DFT results

SevenNet-l3i5 (machine-learned potential) gives H2CdO2 [Cm] (+2% biaxial strain in the (001) plane) a volume of 10.6 Å^3/atom. Measurements on unstrained H2CdO2 (Cm) find a volume of 9.85 Å³/atom (diffraction).

GGA-PBEsol gives WO3 [Pbcm] (-1.5% uniaxial strain along [100]) a volume of 13.8 Å^3/atom. Measurements on unstrained WO3 (P21/c) find a volume of 13.22 Å³/atom (diffraction).

LAK predicts that CaSn2 [P-3m1] (+3% uniaxial strain along [11-20]) has a volume of 32.3 Å^3/atom.

r2SCAN+D3(BJ)-ATM+SOC gives CsLaSeTe [R3m] a volume of 39.4 Å^3/atom.

r²SCAN gives La<sub>4</sub>O<sub>4</sub>STe [No. 65] (-0.8% (100) biaxial strain) a volume of 21.0 Å^3/atom.

MACE-MPA-0 (machine-learned potential) predicts that As<sub>2</sub>Mo [No. 194] (remark: doubtful: it relaxed to a cell whose proportions differ from the given one's by over 8%) has a volume of 18.7 Å^3/atom. In the lab, As2Mo (C2) shows a volume of 16.77 Å³/atom (diffraction).

HISS predicts that ZnHg5Se2Te4 [Cm] (at 2 GPa) has a volume of 30.4 Å^3/atom.

GGA-PBEsol predicts that CuRh<sub>5</sub> [No. 123] (at 4 GPa) has a volume of 13.0 Å^3/atom.